Simulation summary

Compound  Space group  System  Theory  Remark  Top optical phonon [cm-1]  measured
MgZn2CdTe4  Pm  -  revPBE0  without LO-TO splitting  255  -
tetragonal KNaHgTe2  #119  -  DFT-LDA  without LO-TO splitting  207  -
orthorhombic Ge  #63  -  DFT (PBEsol)  without LO-TO splitting  304  Ge (diamond cubic, Fd-3m): highest zone-centre phonon = 300.5 cm⁻¹ (300 K, micro-Raman spectroscopy)
tetragonal PbLaS2F  #129  on the lattice of BaLaS2F  HSE06 hybrid DFT  without LO-TO splitting  351  -
tetragonal LaPd4Zn2  #139  -  PET-OMat-S (machine-learned potential)  without LO-TO splitting  192  -
orthorhombic Sr2Ta2O7  #63  +3.38% shear strain between [100] and [001]  r2SCAN meta-GGA  without LO-TO splitting  878  -
cubic Ni4Mg3In5  #215  on the lattice of Pt4Mg3In5  r2SCAN meta-GGA  without LO-TO splitting  197  -
GeClBr  Pmn21  -  DFT-LDA  without LO-TO splitting  227  -